- Pt₃Ta₂Se₈ in Pbam, -2% biaxial strain parallel to (001): PBE0@PBE theoretical minimum vertical band gap 1.888 eV
- BaSr₂Hf₃O₉ in P3̄m1: HSE06@PBE theoretical minimum vertical band gap 5.752 eV
- Al3PAs2 in Imm2, -1.5% uniaxial strain along [010]: PBEsol theoretical minimum vertical band gap 1.484 eV
- BiSbTe₃ in Cm: LDA (remark: doubtful: the gap is so narrow that the bands may be crossed or inverted) theoretical minimum vertical band gap 0.072 eV
- CdTiPAs in R3m, -1% biaxial strain in the (0001) plane: r2SCAN theoretical minimum vertical band gap 1.460 eV
- wurtzite AlP in P63mc: HSE06 theoretical minimum vertical band gap 3.201 eV; vs experimental value: AlP (zincblende, F-43m): smallest direct gap 3.63 eV (4 K, optical)
- In₂GaYN₄ in Pm: optB88-vdW theoretical minimum vertical band gap 0.680 eV
- In₃Al₂P₅ in R3m, -1.2% biaxial strain parallel to (0001): LDA theoretical minimum vertical band gap 1.175 eV; vs experimental value: In3Al2P5 (alloy, P63mc): band gap 2.23 eV (nanostructure, 300 K, photoluminescence)
- Hf₂Ti₂S₄TeSe₃, nanosheet: HSE06 theoretical minimum vertical band gap 0.598 eV
- GaB₃N₂P₂ in Imm2, -0.8% biaxial strain parallel to (010): PBE0 theoretical minimum vertical band gap 3.401 eV
- SnSiO4 in Cmmm, +1% biaxial strain in the (010) plane: PBEsol theoretical minimum vertical band gap 1.816 eV
- Pb₃ZrTi₂O₉ in Cmm2, shear strain of +4.5% between the [010] and [100] directions: HSEsol theoretical minimum vertical band gap 4.069 eV
- Al4P3As in Pm, -0.75% biaxial strain in the (100) plane: HSE06@PBE theoretical minimum vertical band gap 2.128 eV
- ZrGeSiN₄ in I2₁2₁2₁: HSE06@PBE theoretical minimum vertical band gap 4.384 eV
- GaSb-I: PBEsol+D3(BJ) theoretical minimum vertical band gap 0.296 eV; vs experimental value: band gap 0.67 eV (direct)
- La₂ScAlO₆ in R3̄: HSE03 theoretical minimum vertical band gap 5.954 eV